DFT results

Calculations on ZrSi3C2Ge2 (R3m) (at 4 GPa) with GFN1-xTB (tight binding) yield a volume of 17 Å³/atom.
With LDA, we obtain for SnSb (P6/mmm, no. 191) (at 1.5 GPa) a volume of 26 Å³/atom. When SnSb (Fm-3m) at ambient pressure is measured, the volume is 28.79 Å³/atom (diffraction).
With PBE+D3(BJ), we obtain for TaW3Se5Te3 (Pm, no. 6) (-0.75% uniaxial strain along [100]) a volume of 22 Å³/atom.
Calculations on Nb4Se3 (R-3m) with GFN1-xTB (tight binding) yield a volume of 19 Å³/atom.
With r²SCAN, we obtain for ordered Hf0.25Ti0.75Si0.5Ge0.5 (Pm, no. 6) (-2.4% uniaxial strain along [100]) a volume of 16 Å³/atom.
Calculations on TaVSe5 (Pm, no. 6) (at 1 GPa) with PET-OMat-S (machine-learned potential) yield a volume of 25 Å³/atom.
With GGA-PBE, we obtain for K2HfMoO6 (P4/mmm, no. 123) a volume of 13 Å³/atom.
With LDA, we obtain for ordered Al0.6Ga0.4P0.6As0.4 (R3m, no. 160) a volume of 21 Å³/atom.
With GGA-PBEsol, we obtain for ordered InGa0.5Al0.5Se3 (P-6m2, no. 187) a volume of 24 Å³/atom.
With GGA-PBE, we obtain for SnGe2Te3 (P-3m1) (-2% biaxial strain in the (0001) plane) a volume of 28 Å³/atom.
Calculations on W3ZrS4Se4 (P-6m2) with optB88-vdW yield a volume of 21 Å³/atom.
With GGA-PBEsol, we obtain for Ba3IrMn2O9 (R3m) a volume of 13 Å³/atom.
Calculations on Fe3Pt2 (P4/mmm, no. 123) with GGA-PBE yield a volume of 14 Å³/atom.
Calculations on NbW3S8 (Pmm2, no. 25) (+1% biaxial strain in the (010) plane) with PBE+D3(BJ) yield a volume of 18 Å³/atom.
Calculations on post-perovskite Ga2O3 with WC yield a volume of 9 Å³/atom. When Ga2O3 (C2/m) is measured, the volume is 10.44 Å³/atom (273 K, diffraction).
Calculations on WSiC2 (P3m1, no. 156) (-2% biaxial strain in the (0001) plane) with GGA-PBE yield a volume of 11 Å³/atom.
Calculations on Pt3CoGeSi3 (Pm, no. 6) (-1.5% biaxial strain in the (001) plane) with GGA-PBEsol yield a volume of 14 Å³/atom.
With CHGNet 0.3.0 (machine-learned potential), we obtain for Ti8Al4CN3 (P-3m1, no. 164) (+2% biaxial strain in the (0001) plane) a volume of 14 Å³/atom.
With MACE-MPA-0 (machine-learned potential), we obtain for La2NiVO6 (P4/mmm) a volume of 12 Å³/atom.
With GGA-PBEsol, we obtain for YLuRu6C4 (P6/mmm, no. 191) (+2.25% biaxial strain in the (0001) plane) a volume of 13 Å³/atom.
Calculations on galena (PbS) (Fm-3m) with PET-OMat-S (machine-learned potential) yield a volume of 27 Å³/atom. When it is measured, the volume is 26.06 Å³/atom (250 K, diffraction).
With PET-MAD-S 1.6 (machine-learned potential), we obtain for InAl6PAs6 (Imm2, no. 44) a volume of 23 Å³/atom.
Calculations on LiNiOS (R3m, no. 160) (at 8 GPa) with PET-OMat-S (machine-learned potential) (remark: doubtful: it relaxed to a cell whose proportions differ from the given one's by over 8%) yield a volume of 11 Å³/atom.
With PET-OMAD-S (machine-learned potential), we obtain for LiTaO3 (Cmcm, no. 63) a volume of 14 Å³/atom. In the lab, LiTaO3 (R3c) shows a volume of 10.57 Å³/atom (293 K, diffraction).
With MACE-MPA-0 (machine-learned potential), we obtain for NaBiHf2O6 (Fm-3m, no. 225) a volume of 14 Å³/atom.
Calculations on Ga2AlN3 (P3m1, no. 156) (-3% uniaxial strain along [11-20]) with GGA-PBEsol yield a volume of 11 Å³/atom.
Calculations on CoCu3 (R-3m, no. 166) with MACE-MPA-0 (machine-learned potential) yield a volume of 12 Å³/atom.
With rigid-ion Morse (force field), we obtain for NiSnO3 (R-3, no. 148) a volume of 11 Å³/atom.
Calculations on ordered W0.75Mo0.25Se2 (Imm2, no. 44) (+0.5% biaxial strain in the (001) plane) with PBE+D3(BJ) yield a volume of 20 Å³/atom.
With GGA-PBEsol, we obtain for Ruddlesden-Popper Sr2ZrO4 a volume of 15 Å³/atom.
Calculations on corundum-type Ti2O3 (+2% biaxial strain in the (10-10) plane) with PW91 yield a volume of 11 Å³/atom. Experiment gives unstrained Ti2O3 (R-3c) a volume of 10.44 Å³/atom (diffraction).
Calculations on B2 AuZn with GGA-PBE yield a volume of 16 Å³/atom. Experimentally, it has a volume of 15.58 Å³/atom (diffraction).